DFT results

crystal; space group; system; method; remark; result; expt.
Ru2Co3Ni2; Cm; -; PBEsol; without LO-TO splitting; highest zone-center phonon 263 cm⁻¹; -
wurtzite InAs; P6₃mc, no. 186; -; PBEsol; -; volume 28 Å³ per atom; InAs (F-43m): volume 27.79 Å³/atom (diffraction)
Zr₂Pd₉Al; P4/mmm, no. 123; Ta_Zr center, 1 in every 4 substituted; HSE03; -; density of states within about 0.4 eV of the Fermi level 0.105 states/eV per atom; -
KGaPo2; I4/mcm; Pb substituting for Ga, 1 in 8; r²SCAN+rVV10; doubtful; "net spin moment of the cell 0.500 μB; largest spin moment on one atom 0.048 μB"; -
FePd₄Ni₇; P2/m, no. 10; -; PBEsol; -; "density of states within about 0.4 eV of the Fermi level 1.271 states/eV per atom; spin polarisation near the Fermi level -61.37 %; highest zone-centre vibration of the computed cell 276.4 cm⁻¹; largest spin moment on one atom 3.056 μB; energy of mixing from Fe5Ni7 and Pd5Ni7 in the Cmmm structure -25.37 meV/atom"; -
La2TiIr3Si4; C222; In substituting for Si (site 2 of 3), 1 in 12; r2SCAN; -; "lattice constant a 5.979 Å; lattice constant b 5.952 Å; lattice constant c 10.40 Å; mean distance from the doped site to its 4 nearest neighbours 2.641 Å; change in volume per atom 1.768 %"; -
Y₃Zn₉Al₂; C2/m, no. 12; Pb_Al center, 1 in every 4 substituted; PBEsol; -; density of states within about 0.4 eV of the Fermi level 0.444 states/eV per atom; -
TiRhP; P31m, no. 157; V_Ti⁰ center, supercell size: 27 atoms; PBEsol; -; density of states within about 0.4 eV of the Fermi level 0.742 states/eV per atom; -